Simulation summary

- C10H6Ga2F4N4 (space group C2/m): HISS calculated bandgap 5.32 eV
- CmS2 (space group P21/m), +1.6% uniaxial strain along [001], other dimensions held: DFT (PBEsol) magnetic moment 0.00 μB/atom
- Cl4 F2 K2 S1 (space group I4/mmm), on the lattice of K2SeF2Cl4: r2SCAN meta-GGA hole eff. mass (directional harmonic avg.) 1.716 m_e
- Bi2Te3 (space group R-3m), at 2 GPa: DFT (PBEsol) atomic volume 31.1 A^3/atom [observed: Bi2Te3 (R-3m) at ambient pressure: volume = 33.95 Å³/atom (diffraction)]
- zircon-type LuVO4, -3% biaxial strain in the (001) plane: DFT (PBEsol) calculated direct gap Eg,dir 2.854 eV [observed: unstrained LuVO4 (I41/amd): band gap = 3.87 eV (luminescence excitation spectra)]
- Hf2Ge (space group I4/mcm), +1.6% biaxial strain in the (110) plane, other dimensions held: SevenNet-l3i5 (machine-learned potential) strain energy 9.537 meV per atom, half-trace of the in-plane stress tensor (compression negative) 4.713 GPa
- Ag1 Cd5 (space group I4/mcm): PET-MAD-S 1.6 (machine-learned potential) lowest optical phonon frequency at Γ (imaginary shown as negative) 30.17 cm⁻¹
- Ni3 Pt1 Ta8 (space group Ibam): PET-OMat-S (machine-learned potential) transverse elastic wave velocity in the polycrystal 2.260 km s⁻¹, ΘD (elastic) 298.4 K
- Al4 La1 Rh1 Si2 (space group P4/mmm): DFT (PBEsol) lowest optical phonon frequency at Γ (imaginary shown as negative) 97.76 cm⁻¹
- B7 N5 P2 (space group R3m): BEEF-vdW D(E) averaged from about 0.4 eV below to about 0.4 eV above EF 0.050 states/eV per atom
- Ba2 Bi1 O6 Zr1 (space group P2_1/c): TASK D(E) averaged from about 0.4 eV below to about 0.4 eV above EF 0.191 states/eV per atom
- rock-salt ScP (space group Fm-3m): BLYP B0 87 GPa
- Pb3 S2 Se2 Zn1 (space group R3m): r2SCAN meta-GGA hole eff. mass (directional harmonic avg.) 0.617 m_e
- Hg2 S2 Se1 Zn1 (space group I4mm): DFT (PBEsol) (remark: doubtful: two programs disagree under PBEsol) extinction coefficient at 589 nm 0.882
- As3 Ga2 In4 Sb3 (space group P3m1): PET-OMAD-S+D3(BJ) (machine-learned potential) ΔEf -0.03 eV/atom
- Hf4 Mg1 N5 (space group Immm): PET-MAD-S 1.6 (machine-learned potential) B0 230 GPa
- Ge1 N1 V3 (space group Cmcm), +1.2% biaxial strain in the (001) plane: DFT (PBEsol) calculated bandgap 0.00 eV
- Fe1 Ir2 Mo1 (space group P4/mmm), -1.2% uniaxial strain along [001]: r²SCAN+SOC D(E) averaged from about 0.2 eV below to about 0.2 eV above EF 0.664 states/eV per atom, average band velocity magnitude at EF 4.073 10⁵ m/s, strain energy 2.623 meV per atom, σ_uniaxial (tensile > 0) -5.210 GPa
- Co3 Ni2 Rh1 (space group Amm2), -1.2% biaxial strain in the (001) plane: DFT (PBEsol) D(E) averaged from about 0.2 eV below to about 0.2 eV above EF 0.927 states/eV per atom, spin polarisation in the vicinity of the Fermi level -54.57 %, largest local magnetic moment (spin contribution) 1.772 Bohr magnetons, strain energy 4.434 meV per atom, half-trace of the in-plane stress tensor (compression negative) -5.250 GPa
- Mo1 Nb3 W4 (space group P4/mmm), -1% uniaxial strain along [110]: r2SCAN meta-GGA cell length a 3.202 Å, lattice parameter c 12.91 Å, theoretical density 13.93 g cm⁻³, mean nearest-neighbor separation 2.756 Å, d_min(Mo–first shell) 2.734 Å, maximum first-shell bond length around molybdenum 2.762 Å
- Ag1 Sc1 Se2 (space group P3m1), on the lattice of AgAlSe2: DFT (PBEsol) CBM effective mass 0.54 m_e
- Al2 B1 Cu4 In1 S8 (space group C2), -0.5% biaxial strain in the (001) plane: r2SCAN meta-GGA atomic volume 17.8 A^3/atom
- Pt5 W1 (space group P4/mmm): DFT (PBEsol) atomic volume 15.1 A^3/atom
- Al3 Mn2 Pd1 (space group P4/mmm), spins ferromagnetic: DFT-LDA magnetic moment 0.66 μB/atom